Task: estimate the PBE result for RhPtCd4 intermetallic (I4/mmm).
Answer: mean atomic volume 22 Å^3/atom

Task: estimate the SevenNet-l3i5 (machine-learned potential) result for ordered KTa0.5Nb0.5O3 (P4mm).
Answer: mean atomic volume 13 Å^3/atom

Q: What does PBE give for MnOsPtGa intermetallic (R3m)?
A: The mean atomic volume is 14 Å^3/atom.

Q: What does PET-OMat-S (machine-learned potential) give for trigonal LN (biaxially strained by -3% in the (11-20) plane)?
A: The mean atomic volume is 11 Å^3/atom.
In the lab, unstrained LiNbO3 (R3c) shows a volume of 10.63 Å³/atom (293 K, diffraction).

Task: estimate the PBE result for ordered Cd0.375Zn0.625S0.625Se0.375 (Cm) (+0.8% uniaxial deformation along [010]).
Answer: mean atomic volume 24 Å^3/atom

Q: What does PBEsol give for ordered GeTe0.75Se0.25 (Pm-3m)?
A: The mean atomic volume is 25 Å^3/atom.

Task: estimate the PBE result for hafnium tungsten oxide (HfWO5) (Pmn21) (-2.4% uniaxial deformation along [100]).
Answer: mean atomic volume 14 Å^3/atom

Q: What does PET-OMAD-S (machine-learned potential) give for Mg2STe (P3m1) (-1.2% biaxial strain in the (11-20) plane)?
A: The mean atomic volume is 27 Å^3/atom.